Simulation summary

GeBi<sub>2</sub>Te<sub>4</sub> [R-3m, No. 166], Bi-site Y (Y<sub>Bi</sub>), 7.14% Y-doped by HSE → calculated maximum gap around the Fermi energy 1.188 eV, calculated energy gap between occupied and unoccupied states 1.188 eV; vs measured: undoped GeBi2Te4 (R-3m): band gap 0.23 eV
ordered InP<sub>0.375</sub>As<sub>0.625</sub> [P3m1, No. 156], neutral vacancy on the As sublattice (V<sub>As</sub>) (site 2 of 5), 48 atoms per supercell by HSE → calculated maximum gap around the Fermi energy 0.235 eV, calculated energy gap between occupied and unoccupied states 0.000 eV, highest spin moment of any atom 0.090 μB
calcium orthostannate (Ca<sub>2</sub>SnO<sub>4</sub>) [Pbam, No. 55], Ca-site Gd (Gd<sub>Ca</sub>), substitution level 1/8 by HSE → calculated maximum gap around the Fermi energy 3.881 eV, calculated energy gap between occupied and unoccupied states 0.000 eV; vs measured: undoped Ca2SnO4 (Pbam): band gap 5.05 eV
lithium chloride (LiCl) [P6<sub>3</sub>/mmc, No. 194], neutral vacancy on the Cl sublattice (V<sub>Cl</sub>), 48 atoms per supercell by HSE06+SOC → calculated maximum gap around the Fermi energy 4.604 eV, calculated energy gap between occupied and unoccupied states 1.564 eV, net μ<sub>spin</sub> per cell 1 μB, highest spin moment of any atom 0.009 μB; vs measured: undoped LiCl (NaCl structure, Fm-3m): band gap 9.5 eV (approximate value)
CdSiPAs [I212121], Bi substituting for As, 10% Bi by r²SCAN → calculated maximum gap around the Fermi energy 1.340 eV, calculated energy gap between occupied and unoccupied states 1.340 eV
LiNbO2 [P63/mmc], Mg substituting for Li, 1 in 8 by MS2 → calculated maximum gap around the Fermi energy 1.821 eV, calculated energy gap between occupied and unoccupied states 0.000 eV
KBiSSe [R3m], neutral Se vacancy, 28-atom cell by r2SCAN+rVV10 → calculated maximum gap around the Fermi energy 1.325 eV, calculated energy gap between occupied and unoccupied states 1.325 eV
Mg<sub>2</sub>RuH<sub>4</sub> [Cmcm, No. 63], Ru-site Os (Os<sub>Ru</sub>), substitution level 1/8 by HSE → calculated maximum gap around the Fermi energy 1.710 eV, calculated energy gap between occupied and unoccupied states 1.710 eV
LaAg5F8 [I-4m2] by HSE → calculated maximum gap around the Fermi energy 2.649 eV, calculated energy gap between occupied and unoccupied states 2.649 eV
magnesium germanium phosphide (MgGeP<sub>2</sub>) [I-42d, No. 122], Mg-site vanadium, substitution level 1/8 by HSE → calculated maximum gap around the Fermi energy 1.126 eV, calculated energy gap between occupied and unoccupied states 0.000 eV, net μ<sub>spin</sub> per cell 3 μB, highest spin moment of any atom 2.466 μB; vs measured: undoped MgGeP2 (sphalerite, F-43m): band gap 2.0 eV
Sc<sub>3</sub>InGa<sub>2</sub>N<sub>6</sub> [Amm2, No. 38], neutral vacancy on the Sc sublattice (V<sub>Sc</sub>) (site 1 of 3), 24 atoms per supercell by HSE → calculated maximum gap around the Fermi energy 2.486 eV, calculated energy gap between occupied and unoccupied states 0.000 eV
h-boron nitride by MN15-L → calculated maximum gap around the Fermi energy 4.920 eV, calculated energy gap between occupied and unoccupied states 4.920 eV; vs measured: band gap 6.4 eV (hexagonal, approximate)
RbKPdC<sub>2</sub> [P3m1, No. 156], C-site N (N<sub>C</sub>) (site 2 of 2), substitution level 1/12 by HSE → calculated maximum gap around the Fermi energy 2.081 eV, calculated energy gap between occupied and unoccupied states 0.000 eV
Hf<sub>3</sub>ZrS<sub>7</sub>Se [Pm, No. 6], Hf-site Nb (Nb<sub>Hf</sub>) (site 2 of 3), substitution level 1/6 by r2SCAN+rVV10 (remark: doubtful) → calculated maximum gap around the Fermi energy 0.364 eV
spinel zinc gallate by MS2 → calculated maximum gap around the Fermi energy 2.712 eV, calculated energy gap between occupied and unoccupied states 2.712 eV
tetragonal tungsten trioxide [P4/nmm, No. 129] by DD-r2SCANH → calculated maximum gap around the Fermi energy 1.870 eV, calculated energy gap between occupied and unoccupied states 1.870 eV; vs measured: WO3 (P21/c): band gap 2.8 eV (approximate)
α-PbO [P4/nmm], Ni substituting for Pb, 1 in 16 by HSE → calculated maximum gap around the Fermi energy 2.164 eV, calculated energy gap between occupied and unoccupied states 2.164 eV; vs measured: undoped PbO (litharge (α, tetragonal), P4/nmm): band gap 1.9 eV
CaInVF<sub>6</sub> [P312, No. 149], neutral F self-interstitial (F<sub>i</sub>), 27 atoms per supercell by GGA-PBEsol → calculated maximum gap around the Fermi energy 1.449 eV, calculated energy gap between occupied and unoccupied states 0.000 eV
SrCaPb<sub>2</sub>Te<sub>4</sub> [P2/m, No. 10] by HISS+SOC → calculated maximum gap around the Fermi energy 1.358 eV, calculated energy gap between occupied and unoccupied states 1.358 eV
potassium indium tungstate (KInW<sub>2</sub>O<sub>8</sub>) [P-3m1, No. 164], neutral vacancy on the O sublattice (V<sub>O</sub>) (1-fold site), 36 atoms per supercell by r²SCAN → calculated maximum gap around the Fermi energy 2.648 eV, calculated energy gap between occupied and unoccupied states 2.335 eV
Bi<sub>2</sub>Se<sub>2</sub>Te, Se-site P (P<sub>Se</sub>) (6-fold site) in a sheet, substitution level 1/14 by HSE → calculated maximum gap around the Fermi energy 0.946 eV, highest spin moment of any atom 0.306 μB
wurtzite CdTe [P63mc], Ta substituting for Cd, 1 in 18 by HSE (remark: doubtful) → calculated maximum gap around the Fermi energy 0.828 eV; vs measured: CdTe (P63mc): band gap 1.47 eV (film, UV-Vis absorption)
InGa<sub>2</sub>TeSe<sub>2</sub> [P3m1, No. 156] by HSE06+D3(BJ) → calculated maximum gap around the Fermi energy 0.908 eV, calculated energy gap between occupied and unoccupied states 0.908 eV
InGa<sub>3</sub>TeSe<sub>3</sub> [P1, No. 1], Ga-site Zn (Zn<sub>Ga</sub>) (next to 1 Ga, 2 Se and 1 Te), substitution level 1/12 by SCAN+rVV10 → calculated maximum gap around the Fermi energy 0.667 eV, calculated energy gap between occupied and unoccupied states 0.000 eV
ilmenite-type ZnTiO3 [R-3], Pd substituting for Zn, 1 in 8 by HSE → calculated maximum gap around the Fermi energy 2.887 eV, calculated energy gap between occupied and unoccupied states 2.887 eV, net μ<sub>spin</sub> per cell 2 μB, highest spin moment of any atom 1.387 μB; vs measured: undoped ZnTiO3 (R-3): band gap 3.1 eV
CsAuTe [Pmma], neutral Cs-on-Au antisite, 24-atom cell by GW (G0W0 from r2SCAN) → calculated maximum gap around the Fermi energy 2.447 eV, calculated energy gap between occupied and unoccupied states 2.447 eV
Al2PAs [R3], Ge substituting for Al (site 3 of 4), 1 in 16 by MS-B86bl → calculated maximum gap around the Fermi energy 0.445 eV, calculated energy gap between occupied and unoccupied states 0.058 eV
Ga<sub>6</sub>Al<sub>2</sub>As<sub>7</sub>Sb [Pmm2, No. 25], neutral vacancy on the Ga sublattice (V<sub>Ga</sub>) (site 3 of 3), 32 atoms per supercell by HSE → calculated maximum gap around the Fermi energy 0.764 eV, calculated energy gap between occupied and unoccupied states 0.000 eV
cubic BaSnO3 [Pm-3m] by rev-vdW-DF2 → calculated maximum gap around the Fermi energy 0.655 eV, calculated energy gap between occupied and unoccupied states 0.655 eV; vs measured: band gap 3.1 eV (perovskite)
monoclinic zinc diarsenide by PBE0 → calculated maximum gap around the Fermi energy 1.618 eV, calculated energy gap between occupied and unoccupied states 1.618 eV; vs measured: band gap 0.9 eV (298 K)
Ba<sub>2</sub>Zn<sub>2</sub>PAsO [Cm, No. 8], Zn-site Hg (Hg<sub>Zn</sub>) (site 2 of 2), substitution level 1/8 by B1WC → calculated maximum gap around the Fermi energy 1.579 eV, calculated energy gap between occupied and unoccupied states 1.579 eV
Mg<sub>2</sub>Mo<sub>3</sub>O<sub>8</sub> [P6<sub>3</sub>mc, No. 186], Mo-site Sr (Sr<sub>Mo</sub>), substitution level 1/6 by optB88-vdW (remark: doubtful: the cells may differ in a second way, such as a distortion that only some of them made, so their differences needn't come from the stated change) → calculated maximum gap around the Fermi energy 0.984 eV, calculated energy gap between occupied and unoccupied states 0.377 eV